DFT results

r²SCAN gives PbHg3S4 (space group P-43m) a C$_{44}$ of 3.86 GPa, a polycrystalline Poisson's ratio ν (Hill average) of 0.457, an aggregate compressional wave velocity V$_P$ of 2.895 km/s, a polycrystalline transverse sound velocity of 0.813 km/s and a Debye characteristic temperature from elastic data of 90.71 K. SCAN gives Ag2AlGaSe4 (space group I-4) (+1.6% biaxial strain in the (001) plane) a calculated E$_g$ of 1.16 eV. r²SCAN predicts that Co$_3$Si (space group P6$_3$/mmc, #194) (+1.5% axial strain in the [1-100] direction) has an average transverse strain of -0.374 %. MACE-MPA-0 (machine-learned potential) gives Ni$_3$GeSe$_4$ (space group Pc, #7) a mean atomic volume of 19.8 Å^3/atom. r²SCAN predicts that Cd$_6$S$_2$SeTe$_3$ (space group Cm, #8) (-1% isotropic strain within the (001) plane) has a directionally averaged hole effective mass (harmonic mean) of 0.235 m0, an energy relative to the unstrained structure of 1.180 meV atom⁻¹ and an average in-plane stress (tensile positive) of -0.539 GPa. optB88-vdW gives lithiotantite (LiTa$_3$O$_8$) (remark: doubtful) a directionally averaged hole effective mass (harmonic mean) of 2.180 m0. r²SCAN predicts that Cu2InGaSe2Te2 (space group C2) has a bulk modulus B of 57 GPa. HSE gives Fe7Ni (space group Pmmm) (-0.75% biaxial strain in the (001) plane) an electronic DOS in a window of about ±0.2 eV centered on the Fermi energy of 0.369 states/eV per atom, a spin polarization P close to the Fermi level of -37.19 %, a maximum spin magnetic moment on a single atom of 3.208 μ_B, an energy relative to the unstrained structure of 0.750 meV atom⁻¹ and an average in-plane stress (tensile positive) of -1.728 GPa. r²SCAN gives Ba3ZnP2O (space group P4/mmm) (at 3 GPa) a calculated E$_g$ of 0.66 eV. WC gives MnFe$_5$PtCo (space group Amm2, #38) (at a pressure of 7.5 GPa) an electronic DOS in a window of about ±0.2 eV centered on the Fermi energy of 0.936 states/eV per atom, a spin polarization P close to the Fermi level of 10.17 % and a maximum spin magnetic moment on a single atom of 2.593 μ_B. MACE-MPA-0+D3(BJ) (machine-learned potential) predicts that Sr$_3$LaRuZnO$_8$ (space group Amm2, #38) (-1.6% isotropic strain within the (100) plane) has an energy relative to the unstrained structure of 4.596 meV atom⁻¹ and an average in-plane stress (tensile positive) of -3.397 GPa. MACE-MPA-0 (machine-learned potential) predicts that cubic K$_2$ReCl$_6$ (+3% axial strain in the [001] direction) (remark: not the ground state) has a mean atomic volume of 29.5 Å^3/atom. Experimentally, unstrained K2ReCl6 (Fm-3m) has a volume of 26.64 Å³/atom (diffraction). GGA-PBEsol predicts that C$_4$H$_7$BrINTe$_2$ (space group Cc, #9) (+2% axial strain in the [001] direction) has an effective mass of electrons of 2.02 m0. RS-DDH predicts that C9H5N (space group P-1) has a calculated minimum direct energy gap of 5.281 eV. DD-PBE0 gives Na$_2$SrBe$_2$F$_8$ (space group R-3m, #166) (strained +1.2% in shear between [11-20] and [1-100]) a calculated minimum direct energy gap of 13.19 eV. r²SCAN gives LaNiRhSn$_2$ (space group P4/nmm, #129) a mean atomic volume of 20.9 Å^3/atom. HSE gives Ba$_3$Be$_3$As$_2$PH$_3$ (space group R3, #146) (+2.4% biaxial strain in (10-10), no Poisson relaxation) a calculated E$_g$ of 2.10 eV. r²SCAN predicts that CaInF6 (space group Fm-3m) (-1.5% biaxial strain in the (001) plane) has a mean atomic volume of 19.6 Å^3/atom. GGA-PBEsol gives Eu2PBr (space group R-3m) (-1% uniaxial strain along [11-20]) a magnetic moment per atom of 3.47 μ_B/atom. EAM (force field) predicts that AgCu$_7$ (space group Fm-3m, #225) has a lowest zone-centre optic mode frequency (negative when imaginary) of 56.39 cm-1. GGA-PBEsol gives MgIn$_3$ (space group Pm-3m, #221) a crystallographic density D$_x$ of 6.431 g cm⁻³, an average nearest-neighbor distance ⟨d$_{NN}$⟩ of 3.229 angstrom, a cell parameter a of 4.566 angstrom and an In-site bond length averaged over the 12 nearest neighbours of 3.229 angstrom. As measured, it has a = 4.6 Å (L1_2 (AuCu3 type)). PET-OMat-S (machine-learned potential) gives Nb2Ti3N5 (space group P-6m2) a ΔH$_f$ of -1.37 eV/atom. HSE gives Mo$_4$Pt$_5$Pd (space group P4/mmm, #123) a ΔH$_f$ of -0.29 eV/atom. vdW-DF3-opt1 gives Pd3B2 (space group Imma) (remark: doubtful: it includes the strain energy of another functional's geometry) a ΔH$_f$ of 0.02 eV/atom. r²SCAN gives YAlCu2O2Se2 (space group P4mm) a calculated E$_g$ of 0.00 eV. LDA predicts that K$_2$ZnH$_4$ (space group I4/mmm, #139) has a ΔH$_f$ of -0.27 eV/atom. r2SCAN+rVV10 gives CsK2Au3C6 (space group C2/m) a directionally averaged hole effective mass (harmonic mean) of 0.730 m0. SCAN predicts that MnPt$_7$Si$_2$ (space group I4/mmm, #139) has a ΔH$_f$ of -0.78 eV/atom. MN12-SX predicts that V4CrMn (space group P4/mmm) has an electronic DOS in a window of about ±0.2 eV centered on the Fermi energy of 0.506 states/eV per atom. PET-MAD-S 1.6 (machine-learned potential) gives MAX-phase V$_2$GaC (+0.5% axial strain in the [1-100] direction) a mean atomic volume of 11.8 Å^3/atom. r2SCAN+D3(BJ) gives ordered HfS$_{0.5}$Se$_{1.25}$Te$_{0.25}$ (space group P3m1, #156) a mean atomic volume of 25.0 Å^3/atom. r²SCAN predicts that ordered Tl$_2$Cd$_{0.5}$Hg$_{0.5}$SiSe$_4$ (space group P-42m, #111) (in the Tl$_4$CdHgSi$_2$Te$_8$ lattice) has a calculated minimum direct energy gap of 1.394 eV.